MoV2 (Fd-3m) by DFT-PBE -> average DOS within approximately ±0.2 eV of the Fermi level 0.634 states/eV per atom, Hill-averaged shear modulus G_H 77.39 GPa, VRH-averaged elastic modulus E 207.0 GPa, elastic stiffness constant C11 320.5 GPa, elastic stiffness constant C12 157.9 GPa, elastic stiffness constant C44 74.90 GPa
CoFe (Imma, No. 74), biaxially strained by +0.8% in the (001) plane by MACE-MPA-0 (machine-learned potential) -> E_strained − E_unstrained 1.810 meV atom⁻¹, average in-plane stress (σ_xx + σ_yy)/2 (tensile > 0) 3.055 GPa
Zr4Se3S (Pm-3m) by DFT-r2SCAN -> calculated band-gap energy 0.0 eV
LaPd3Se4 (Pm-3n) by PET-MAD-S 1.6 (machine-learned potential) -> K_0 97 GPa
ordered W0.5Mo0.5N (P3m1, No. 156), biaxially strained by +3% in the (0001) plane by DFT-PBEsol -> average DOS within approximately ±0.4 eV of the Fermi level 0.395 states/eV per atom, E_strained − E_unstrained 38.62 meV atom⁻¹, average in-plane stress (σ_xx + σ_yy)/2 (tensile > 0) 19.85 GPa
TiSn2SiO8 (P3m1), at 4 GPa by DFT-PBEsol -> volume per atom 23 Å3/atom
MgCd2S3 (P63mc) by PET-MAD-S 1.6 (machine-learned potential) -> volume per atom 24 Å3/atom
AgAlO2 (I4mm, No. 107), external pressure of 8 GPa by optB88-vdW -> average DOS within approximately ±0.2 eV of the Fermi level 0.228 states/eV per atom, average band velocity magnitude at E_F 3.306 10⁵ m/s
Ti (Im-3m), at 6 GPa by EAM (force field) -> volume per atom 16 Å3/atom; vs observed: Ti (Im-3m) at ambient pressure: volume = 17.68 Å³/atom (298 K, diffraction)
In4GaAlP6 (Cm), +3% uniaxial strain along [100] by DFT-PBE -> calculated band-gap energy 0.6 eV
chalcopyrite MgSiSb2 by DFT-PBE -> relative energy E_rel (reference: Pna21 structure) -5.62 meV atom⁻¹
LiCu4PAs2 (P4/mmm) by PET-OMAD-S (machine-learned potential) -> Hill-averaged shear modulus G_H 14.05 GPa, VRH-averaged elastic modulus E 38.78 GPa, elastic stiffness constant C11 75.22 GPa, elastic stiffness constant C12 33.79 GPa, elastic stiffness constant C13 40.15 GPa, elastic stiffness constant C33 122.0 GPa
InS, 2D sheet, in the unit cell of InSe by DFT-PBEsol -> E_vac − E_CBM 4.9 eV
Ge3Si (P3m1), +1.5% biaxial strain in the (0001) plane by rSCAN -> E_strained − E_unstrained 5.941 meV atom⁻¹, average in-plane stress (σ_xx + σ_yy)/2 (tensile > 0) 2.806 GPa
NiTe, sheet, +1.2% biaxial strain in its plane by DFT-PBE (remark: doubtful) -> E_strained − E_unstrained 1.234 meV atom⁻¹
MgCdS2 (R3m) by RPBE -> hole effective mass (harmonic mean over directions) 0.500 m0